Calculated properties

When In4AlGa3N7P (space group Pm) (+1.5% biaxial strain in the (001) plane) is calculated with GGA-PBE, the volume per atom is 14.9 Å3/atom.
We ran PBE+U on K3Mn2O4 (space group Fddd) and found that its volume per atom is 17.2 Å3/atom.
When ordered Ge<sub>0.75</sub>Si<sub>0.25</sub> (space group No. 160) (under biaxial strain of +2.4% in the (11-20) plane) is calculated with Tersoff (force field), the volume per atom is 22.7 Å3/atom.
We ran PET-OMat-S (machine-learned potential) on La3YSc4O12 (space group Im-3m) and found that its volume per atom is 13.4 Å3/atom.
When ordered Ge<sub>1.5</sub>Si<sub>1.5</sub>N<sub>4</sub> (space group No. 174) is calculated with GGA-PBEsol, the volume per atom is 11.4 Å3/atom.
We ran PET-MAD-S 1.6 (machine-learned potential) on ordered CdS<sub>0.5</sub>Se<sub>0.5</sub> (space group No. 166) and found that its volume per atom is 21.5 Å3/atom.
We ran vdW-DF on HfSnS2Se2 (space group Pm) (+2.4% biaxial strain in the (100) plane) and found that its volume per atom is 28.4 Å3/atom.
When Co4NiSi10 (space group R-3m) (+1.6% biaxial strain in the (10-10) plane) is calculated with r2SCAN meta-GGA, the volume per atom is 12.8 Å3/atom.
We ran rVV10 on C<sub>2</sub>NbSi (space group No. 186) (under 8 GPa) and found that its volume per atom is 12.1 Å3/atom.
We ran GGA-PBE on C<sub>2</sub>NbZr (space group No. 123) and found that its volume per atom is 12.1 Å3/atom.
When IrIn (space group Pm-3m) is calculated with AM05, the volume per atom is 16.5 Å3/atom.
We ran optB88-vdW on CoCuIn (space group No. 156) and found that its volume per atom is 15.5 Å3/atom.
When In2Al5AsSb4P2 (space group Cm) (+1% uniaxial strain along [100]) is calculated with GGA-PBEsol, the volume per atom is 26.8 Å3/atom.
When AsBi<sub>2</sub>O<sub>8</sub>P (space group No. 5) is calculated with GGA-PBE, the volume per atom is 14.9 Å3/atom.
Experiment gives CsGeI3 (R3m) a volume of 42.79 Å³/atom (293 K, diffraction). We ran TPSS on cubic CsGeI3 (space group Pm-3m) and found that its volume per atom is 43.4 Å3/atom.
When CZr (Fm-3m) is measured, the volume is 12.98 Å³/atom (298 K, diffraction). When B1 CZr is calculated with r2SCAN+rVV10, the volume per atom is 13.0 Å3/atom.